Task: estimate the r²SCAN+rVV10 result for GeSSe [P63mc].
Answer: atomic volume 21.3 Å³/atom

Q: What does HSE06 give for CoCuAuNi2 [P4mm] ((001) in-plane biaxial strain of +0.8%) (remark: doubtful)?
A: The atomic volume is 13.3 Å³/atom.

Q: What does r2SCAN give for ScCuPb [P-62m] ((10-10) in-plane biaxial strain of -0.8%)?
A: The atomic volume is 19.8 Å³/atom.

Q: What does r2SCAN give for K2LiScBr6 [P4/mbm]?
A: The atomic volume is 30.3 Å³/atom.

Q: What does HSE06 give for MgLa2Cu3Al4 [P-4m2] ((100) in-plane biaxial strain of -1.2%)?
A: The atomic volume is 19.9 Å³/atom.

Task: estimate the r2SCAN result for Pt2In3 [P-3m1] (-2% uniaxial strain along [11-20]).
Answer: atomic volume 20.1 Å³/atom

Q: What does r²SCAN+SOC give for Ti2ZrRuN4 [P-6m2]?
A: The atomic volume is 10.5 Å³/atom.

Q: What does r2SCAN give for Ba3SnO4 [Amm2]?
A: The atomic volume is 20.2 Å³/atom.

Task: estimate the r2SCAN result for BaCu2SnGe [I4mm] ((001) in-plane biaxial strain of -1.2%).
Answer: atomic volume 21.7 Å³/atom

Q: What does PBEsol give for Fe9Co2Pt [P4/mmm]?
A: The atomic volume is 11.5 Å³/atom.

Q: What does r2SCAN give for LiRuS3 [R-3]?
A: The atomic volume is 17.3 Å³/atom.

Task: estimate the PBEsol result for GaB4AsSb4 [Cm] ((001) in-plane biaxial strain of -1.2%).
Answer: atomic volume 18.4 Å³/atom

Task: estimate the PBEsol result for Na3InCl6 [R3].
Answer: atomic volume 24.8 Å³/atom

Q: What does GFN1-xTB (tight binding) give for Ga3Al5As8 [Cm] (Cm order with 50% unlike pairs)?
A: The atomic volume is 22.5 Å³/atom.

Task: estimate the SevenNet-0+D3(BJ) (machine-learned potential) result for C5H13Cl3N2Cd [P21].
Answer: atomic volume 11.0 Å³/atom

Q: What does r2SCAN give for Zr3In2 [R-3m] (external pressure of 2 GPa)?
A: The atomic volume is 22.1 Å³/atom.

Q: What does PET-OMat-S (machine-learned potential) give for Sc4FeAl3 [P4/mmm] ((001) in-plane biaxial strain of +2.4%)?
A: The atomic volume is 18.5 Å³/atom.

Task: estimate the PET-OMat-S (machine-learned potential) result for IrNi3Cu2 [P-3m1].
Answer: atomic volume 11.8 Å³/atom

Q: What does PBEsol give for TaNbPd [P4/nmm]?
A: The atomic volume is 16.5 Å³/atom.

Measurements on HgO (Imm2) find a volume of 16.13 Å³/atom (diffraction).
Q: What does MACE-MPA-0 (machine-learned potential) give for rock-salt HgO [Fm-3m] (started as I4/mmm)?
A: The atomic volume is 15.0 Å³/atom.

Q: What does LDA give for Se2Br [C2/m]?
A: The atomic volume is 26.0 Å³/atom.

Q: What does PBEsol give for gamma-Nb4N3 [I4/mmm]?
A: The atomic volume is 11.6 Å³/atom.

In experiments on SiS2 (I-42d), the volume is 21.34 Å³/atom (diffraction).
Q: What does r²SCAN+D3(BJ) give for CdI2-type SiS2?
A: The atomic volume is 18.0 Å³/atom.

Task: estimate the r²SCAN+SOC result for Y3Zn2Ga [P-3m1] (+1.6% biaxial strain in the (0001) plane).
Answer: atomic volume 23.3 Å³/atom

Task: estimate the PET-OMat-S (machine-learned potential) result for RuNi4Si5 [Cmmm].
Answer: atomic volume 11.6 Å³/atom

Q: What does PBEsol give for ordered Sc0.25In0.25Al0.5N [P3m1] (uniaxial strain ε = -2% along [0001])?
A: The atomic volume is 12.5 Å³/atom.

Task: estimate the PET-MAD-S 1.6 (machine-learned potential) result for Sr2RuS4 [I4/mmm].
Answer: atomic volume 22.9 Å³/atom

Task: estimate the SOGGA11 result for Ni3Ag3Ga2 [Pmmm].
Answer: atomic volume 15.0 Å³/atom

Task: estimate the PBEsol result for B6NP5 [Pmm2] ((001) in-plane biaxial strain of -1.5%).
Answer: atomic volume 10.3 Å³/atom

Q: What does HSE06 give for Ni6CuAgGa4 [I4/mmm] ((100) in-plane biaxial strain of +2%)?
A: The atomic volume is 12.5 Å³/atom.

Task: estimate the r2SCAN result for ZrTi6C2N5 [Cm] (uniaxial strain ε = -1% along [010]).
Answer: atomic volume 10.1 Å³/atom

Task: estimate the CHGNet 0.3.0 (machine-learned potential) result for Al6NP4As [P3m1] (external pressure of 8 GPa) (remark: doubtful: it relaxed to a cell whose proportions differ from the given one's by over 8%).
Answer: atomic volume 17.8 Å³/atom